{"formula": "InGaAlN3", "sg": "P63mc", "case": "indium-site titanium (Ti_In), sublattice concentration 1/8", "xc": "r2SCAN+rVV10", "remark": "doubtful", "net spin moment of the cell [μB]": 0.125, "largest spin moment on one atom [μB]": 0.079}
{"formula": "Mn2Ni4Zn3", "sg": "C2/m", "case": "(100)-oriented surface, film thickness 11.2 Å", "xc": "GGA-PBEsol", "mean distance to the nearest neighbour [Å]": 2.446, "distance between the film's outermost nuclei [Å]": 10.03, "shortest distance between two atoms [Å]": 2.327}
{"formula": "Bi4As3", "sg": "R-3m", "case": "neutral bismuth vacancy defect (Vac_Bi) (6-fold site), 28-site supercell", "xc": "r2SCAN+D4+SOC", "density of states within about 0.4 eV of the Fermi level [states/eV per atom]": 0.438}
{"formula": "La2YLu3O9", "sg": "P3m1", "case": "lutetium-site barium (Ba_Lu) (site 2 of 3), sublattice concentration 1/9", "xc": "r²SCAN", "net spin moment of the cell [μB]": 1, "largest spin moment on one atom [μB]": 0.173}
{"formula": "HfZrCS", "sg": "P-3m1", "case": "sulfur-site tellurium (Te_S), sublattice concentration 1/8", "xc": "SG4", "density of states within about 0.4 eV of the Fermi level [states/eV per atom]": 0.220}
{"formula": "zinc molybdate", "sg": "P2/c", "case": "zinc-site silver (Ag_Zn), sublattice concentration 1/4", "xc": "r2SCAN+D3(BJ)-ATM", "calculated widest gap near the Fermi level [eV]": 1.216, "calculated gap between filled and empty levels [eV]": 0.059, "observed": "undoped ZnMoO4 (P2/c): band gap 3.17 eV (powder, diffuse reflectance)"}
{"formula": "ScInMnSe3", "sg": "Cmcm", "case": "(110)-oriented surface, film thickness 3.7 Å", "xc": "r²SCAN", "remark": "not the ground state", "ionization energy [eV]": 4.52}
{"formula": "TiNbCo4Al2", "sg": "P-4m2", "case": "Zr substituting for Ti, 1 in 4", "xc": "r2SCAN+rVV10+SOC", "substitution energy [eV]": 0.52}
{"formula": "ordered Li2SiSe1.5S1.5", "sg": "P1", "xc": "LDA", "volume [Å³/atom]": 20.1}
{"formula": "Rb2CuCl2Br2", "sg": "P21/c", "case": "copper-site gallium (Ga_Cu), sublattice concentration 1/4", "xc": "PBEsol+D3(BJ)", "remark": "doubtful: it includes the strain energy of another functional's geometry", "substitution energy [eV]": -2.59}
{"formula": "Ta2Al", "sg": "I4/mcm", "case": "(101)-oriented surface, film thickness 9.9 Å", "xc": "PET-MAD-S 1.6 (machine-learned potential)", "surface energy [J/m2]": 2.66}
{"formula": "Al8SiCN4S2", "sg": "Amm2", "xc": "PET-OMat-S (machine-learned potential)", "bulk modulus [GPa]": 123}
{"formula": "ordered Zr2.5Ti1.5AuAg", "sg": "Imm2", "xc": "PET-OMat-S (machine-learned potential)", "bulk modulus [GPa]": 106}
{"formula": "ordered Cd0.6Zn0.4Se0.2Te0.8", "sg": "R3m", "case": "(11-20)-oriented surface, film thickness 6.6 Å", "xc": "HSE", "calculated smallest direct gap [eV]": 2.319}
{"formula": "AcTlSe2", "sg": "R-3m", "case": "(11-20)-oriented surface, film thickness 4.5 Å", "xc": "HSE", "calculated band gap [eV]": 2.86}
{"formula": "D022 VPt3", "case": "platinum-site iridium (Ir_Pt) (site 2 of 2), sublattice concentration 1/24", "xc": "LDA (VWN)", "density of states within about 0.4 eV of the Fermi level [states/eV per atom]": 1.025, "net spin moment of the cell [μB]": 0.001, "largest spin moment on one atom [μB]": 0.000}
{"formula": "Hf2Nb4CN5", "sg": "P3m1", "case": "neutral nitrogen vacancy defect (Vac_N) (site 1 of 5), 48-site supercell", "xc": "r²SCAN", "mean outward shift of the defect site's first shell of neighbours [Å]": 0.002, "largest shift of a host atom [Å]": 0.079}
{"formula": "CdSn4Te5", "sg": "I4", "case": "(110)-oriented surface, film thickness 7.0 Å", "xc": "TASK", "calculated band gap [eV]": 1.02}
{"formula": "HfZr3C2", "sg": "P-3m1", "case": "P substituting for C (next to 6 Zr), 1 in 12", "xc": "GGA-PBEsol", "substitution energy [eV]": -0.29}
{"formula": "HfPt2S3Se3", "sg": "P3m1", "case": "neutral sulfur vacancy defect (Vac_S) (site 1 of 3), vs. pure elements, 36 atoms/cell", "xc": "PET-MAD-S 1.6 (machine-learned potential)", "remark": "doubtful: it includes the strain energy of another functional's geometry", "formation energy [eV]": 2.58}
{"formula": "HgB4O7", "sg": "Pmn21", "case": "Al substituting for Hg, 1 in 4", "xc": "HSE", "remark": "doubtful: it includes the strain energy of another functional's geometry", "substitution energy [eV]": -3.52}
{"formula": "TiZnBi", "sg": "I4/mmm", "xc": "PET-OMat-S (machine-learned potential)", "volume [Å³/atom]": 21.1}
{"formula": "ordered Ba3Al1.5In0.5O6", "sg": "Amm2", "xc": "r2SCANh", "remark": "doubtful: it includes the strain energy of another functional's geometry", "energy of mixing from Ba3In2O6 and Ba3Al2O6 in the I4/mmm structure [meV/atom]": 3.299}
{"formula": "Cu2CdSiS3Se", "sg": "Cm", "case": "sulfur-site chlorine (Cl_S) (site 1 of 2), sublattice concentration 1/12", "xc": "r2SCAN+D3(BJ)-ATM+SOC", "remark": "doubtful", "substitution energy [eV]": 1.73}